Simulation summary

## tetragonal BaMnSb2 (space group I4/mmm), +1.5% axial strain along [110] at fixed cross-section
GGA-PBEsol results
highest spin moment of any atom: 3.645 Bohr magnetons
strain energy per atom: 1.711 meV per atom
stress along the uniaxial loading direction (positive for tension): 1.283 GPa
lab value: BaMnSb2 (I4/mmm): ordered moment = 3.95 μB (for Mn, at 4 K, by neutron diffraction, on a single crystal)

## Pb5HfV4O15 (space group Pmm2)
PBE+U results
highest spin moment of any atom: 1.030 Bohr magnetons